DFT results

- ordered Mg0.5Zn0.5O (No. 156), under biaxial strain of -3.6% in the (0001) plane: rigid-ion Morse (force field) volume 11.4 Å³ per atom
- NbSSe (No. 160), under biaxial strain of -1.6% in the (0001) plane: PBE+D3(BJ) volume 19.1 Å³ per atom
- CsCl-type LiHg (No. 221), uniaxially strained by -0.75% along [110]: PBE volume 17.2 Å³ per atom; vs experiment: unstrained LiHg (Pm-3m): volume = 17.76 Å³/atom (diffraction)
- GdMn2F8 (No. 121): PBE+U volume 13.3 Å³ per atom
- ScVAs2 (No. 166): PET-OMat-S (machine-learned potential) volume 18.2 Å³ per atom
- MgCdC12 (P6/mmm), at 20 GPa: PBEsol volume 9.1 Å³ per atom
- GeSi2N4 (No. 9), uniaxially strained by -0.8% along [100]: GFN1-xTB (tight binding) volume 10.8 Å³ per atom
- Pt3NiAl4 (No. 146), uniaxially strained by -1.5% along [11-20]: PBE volume 14.2 Å³ per atom
- IrCoAl4 (No. 123): PBEsol volume 15.8 Å³ per atom
- Ta2NbCN2 (No. 8), Cm atomic arrangement with 44% mixed pairs: PBE volume 11.8 Å³ per atom
- H2NiO2 (No. 156): r2SCAN+rVV10 (remark: not the ground state) volume 7.9 Å³ per atom; vs experiment: H2NiO2 (P-3m1): volume = 7.80 Å³/atom (293 K, diffraction)
- AuCuSn2 (P-31m), +2.4% uniaxial strain along [1-100]: PBE+D3(BJ) volume 21.2 Å³ per atom
- ordered Sn0.125Ge0.875 (No. 8): PET-OMat-S (machine-learned potential) volume 25.5 Å³ per atom
- magnesium sulfide (No. 216): SevenNet-0+D3(BJ) (machine-learned potential) volume 22.2 Å³ per atom; vs experiment: MgS (Fm-3m): volume = 17.61 Å³/atom (diffraction)
- WTi3Se5Te3 (No. 156), at p = 1 GPa: rVV10 volume 23.7 Å³ per atom
- Cu2Co5Ni (No. 123): EAM (force field) volume 11.3 Å³ per atom
- ordered Si0.5Ge0.5 (No. 6), uniaxially strained by -3% along [001]: GFN1-xTB (tight binding) volume 22.8 Å³ per atom
- Ba2TiSnO6 (Fm-3m): revPBE volume 14.2 Å³ per atom
- tantalum ditelluride (No. 166), uniaxially strained by +1.5% along [11-20]: LDA volume 25.9 Å³ per atom; vs experiment: unstrained TaTe2 (C2/m): volume = 26.32 Å³/atom (diffraction)
- CuCoPtNi (No. 47), under biaxial strain of +0.75% in the (100) plane: EAM (force field) volume 11.8 Å³ per atom
- tellurium (No. 12), at p = 0.5 GPa: PBEsol volume 30.7 Å³ per atom; vs experiment: Te (P3121) at ambient pressure: volume = 34.00 Å³/atom (diffraction)
- CuPt-ordered In0.5Al0.5P (No. 160): r2SCAN+D3(BJ) volume 22.7 Å³ per atom
- Ag3CuCl2Br2 (No. 166), at p = 1 GPa: MACE-MPA-0 (machine-learned potential) volume 21.8 Å³ per atom
- CuSbF4 (No. 65), at p = 8 GPa: PBE volume 14.2 Å³ per atom